Computed values

ErFeB4 (Pbam) / PBE / lattice constant a 5.862 Å / unit-cell edge length b 11.34 Å / c 3.351 Å [expt.: a = 5.876, b = 11.37, c = 3.382 Å (polycrystal, powder X-ray diffraction, on the paper's own axes)]
m-Ni<sub>4</sub>B<sub>3</sub>, (100) in-plane biaxial strain of -1% / PBE / lattice constant a 6.429 Å / unit-cell edge length b 4.847 Å / c 7.769 Å / volumetric mass density 7.507 g/cm^3 / mean nearest-neighbor separation 1.976 Å / minimum first-shell coordination distance d<sub>min</sub> of B 1.869 Å [expt.: Ni4B3 (C2/c): a = 6.428, b = 4.88, c = 7.819 Å (crystal structure refinement, on the paper's own axes); unstrained Ni4B3 (monoclinic, C2/c): density 7.43 g/cm³ (theoretical density from lattice)]
CuAgCeGe<sub>2</sub> (I-4m2, tetragonal) / PBE / lattice constant a 4.245 Å / c 10.70 Å / volumetric mass density 7.868 g/cm^3 / mean nearest-neighbor separation 2.664 Å / minimum first-shell coordination distance d<sub>min</sub> of Ge 2.472 Å / maximum distance from Ge to its first-shell neighbors 2.564 Å
GaInSeS (P3m1, trigonal), at p = 1 GPa / PBE+D3(BJ) / lattice constant a 3.784 Å / c 15.84 Å / volumetric mass density 4.997 g/cm^3 / mean nearest-neighbor separation 2.499 Å / minimum first-shell coordination distance d<sub>min</sub> of In 2.508 Å / maximum distance from In to its first-shell neighbors 2.610 Å